## In2GaAlS6 (space group #8), +3% (010) biaxial strain, out-of-plane dimension fixed
HSE06@PBE results
computed bandgap: 1.91 eV

## hexagonal close-packed Os
WC results
computed bandgap: 0.00 eV
experiment: band gap 0 eV (a metal, no gap)

## MoOs2Al (space group #225), using the MoFe2Al cell parameters
LDA results
computed bandgap: 0.00 eV

## Li2O (space group #224)
revTPSS results
computed bandgap: 2.75 eV
experiment: Li2O (Fm-3m): band gap 8.0 eV

## CaCdSn (space group P-62m)
r2SCAN results
computed bandgap: 0.00 eV

## TiO2 (space group #180)
GW (G₀W₀@PBE) results
computed bandgap: 5.61 eV
experiment: TiO2 (phase not stated): band gap 3.2 eV (bulk)

## InGa2AlP4 (space group #115), uniaxially strained by +4.5% along [001]
GLLB-SC results
computed bandgap: 2.13 eV

## SnSe2, 2D slab, using the SnS2 cell parameters
HSE06 results
computed bandgap: 1.24 eV

## CdAs (space group #61), (001) plane strained biaxially by +0.8%
HSE06@PBE results
computed bandgap: 0.56 eV

## HfSnS4, 2D slab
HSE06 results
computed bandgap: 1.15 eV

## BaAu5 (space group #191), uniaxially strained by +1.5% along [1-100]
rSCAN results
computed bandgap: 0.00 eV
experiment: unstrained BaAu5 (P6/mmm): band gap 0 eV (a metal, no gap)

## alpha-GeS, (100) plane strained biaxially by -1.2%
HSE06@PBE results
computed bandgap: 1.37 eV
experiment: unstrained GeS (orthorhombic layered, Pnma): band gap 1.69 eV (80 K, optical absorption)

## La2O2Se (space group #164), (0001) plane strained biaxially by -3%
HSE06@PBE results
computed bandgap: 3.54 eV

## Ru5Si3 (space group #55), ε = +2.4% along [001], all other strain components zero
PBE results
computed bandgap: 0.00 eV

## TaNb2AsO10 (space group #6), uniaxially strained by -1% along [010]
LDA results
remark: doubtful: the gap is so narrow that the bands may be crossed or inverted
computed bandgap: 0.09 eV

## LiSbSe2 (space group Cm)
LDA results
computed bandgap: 0.19 eV